Computed values

crystal, symmetry, system, theory, remark, result, observed
RbY2TlSe4, P-6m2, -, PET-OMat-S (machine-learned potential), without LO-TO splitting, highest zone-center phonon frequency 219 cm⁻¹, -
Co3Si (cobalt silicide), #194, (10-10) plane strained biaxially by +1%, DFT (LDA), -, "density of states within about 0.2 eV of the Fermi level 1.116 states/eV per atom; energy relative to the unstrained cell 3.174 meV/atom; mean in-plane stress, positive in tension 5.423 GPa", -
half-Heusler ScPtSb, #216, -, RPA@r2SCAN, -, formation energy -1.2 eV per atom, -
PbTiF6 (lead titanium fluoride), #225, -1.5% uniaxial strain parallel to [001], DFT-PBEsol, -, lowest optical phonon at the zone centre (negative if imaginary) -44.59 cm⁻¹; mean electronic relative permittivity 2.536; long-wavelength refractive index (mean over directions) 1.592; birefringence (extraordinary less ordinary index) 0.001, -
Ti-Pd-Zn compound TiPd2Zn, #123, -, DFT-PBEsol, without LO-TO splitting, highest zone-center phonon frequency 269 cm⁻¹, -
CoCuAg8, Cmmm, on the lattice of CoCuPt8, DFT-r2SCAN, -, net magnetic moment 0.2 μB per atom, -
NaF2H, #194, -, QSGW+BSE, -, binding energy of the lowest direct exciton 2.545 eV; energy of the lowest bright exciton 11.49 eV; refractive index at 589 nm with excitons 1.263, "NaF2H (R-3m): refractive index = 1.26 (at 589 nm, middle principal value)"
Al3B2N4Sb, #160, -, DFT-r2SCAN, -, lowest optical phonon at the zone centre (negative if imaginary) 35.10 cm⁻¹, -
HP-bismuth oxide, #159, (0001) plane strained biaxially by -0.8%, DFT-HSE06, -, volume 16 Å³ per atom, unstrained Bi2O3 (P-421c): volume = 16.88 Å³/atom (diffraction)
half-Heusler LiMgP, #216, -, DFT (LDA), -, formation energy -0.8 eV per atom, -
rhodium diphosphide, #14, in the AgP2 lattice, DFT-r2SCAN, -, calculated band gap 0.0 eV, -
ordered Ga0.4Sc0.4Al0.2N, #160, at p = 3 GPa, DFT-r2SCAN, -, static dielectric constant 43, -
Na2LiRhCl6 (sodium lithium rhodium chloride), #146, -, optB88-vdW, doubtful, hole mass (harmonic mean over directions) 3.850 m_e, -
SrPbAlTaO6, F-43m, -, DFT-r2SCAN, -, mean electron effective mass 0.47 electron masses, -
vanadium disilicide, #70, (100) plane strained biaxially by -1.5%, DFT-HSE06, -, lowest optical phonon at the zone centre (negative if imaginary) 213.6 cm⁻¹, -
half-Heusler lithium zinc arsenide, #216, -, PET-OMat-S+D3(BJ) (machine-learned potential), -, longitudinal speed of sound in a polycrystal 5.022 km/s; transverse speed of sound in a polycrystal 3.190 km/s; elastic Debye temperature 408.2 K, -
ordered KBeP0.5As0.5, #187, -, DFT-HSE06, -, calculated smallest direct gap 1.729 eV, -
ordered Cd0.8Zn0.2S0.8Se0.2, #160, (0001) plane strained biaxially by +3.6%, DFT-r2SCAN, without LO-TO splitting, highest zone-center phonon frequency 310 cm⁻¹, -
ordered Sn0.25Si0.75O2, #12, in the GeSi3O8 lattice, DFT (LDA), -, calculated smallest direct gap 4.530 eV, -
chalcopyrite magnesium silicon phosphide, -, -, MS2, -, calculated band gap 1.7 eV, "band gap = 2.34 eV (chalcopyrite, UV-vis-NIR transmittance)"
Fe-Ni-Cu compound Fe2Ni3Cu, #123, -, MS-PBEl, -, density of states within about 0.2 eV of the Fermi level 0.626 states/eV per atom; spin polarisation near the Fermi level -52.49 %; largest spin moment on one atom 2.742 μB, -
B20 manganese monosilicide, #198, "biaxially strained by +2.25% in the (001) plane, cell otherwise fixed", DFT-PBEsol, without LO-TO splitting, highest zone-center phonon frequency 451 cm⁻¹, "unstrained MnSi (B20 cubic, P213): highest zone-centre phonon = 450.9 cm⁻¹ (single crystal, 40 K, inelastic neutron scattering)"
ordered In0.5Al0.5Sb, #160, -, DFT (LDA), -, volume 31 Å³ per atom, -
Hf2GaSb3 (hafnium gallium antimonide), #115, at p = 1.5 GPa, TPSS, -, volume 22 Å³ per atom, -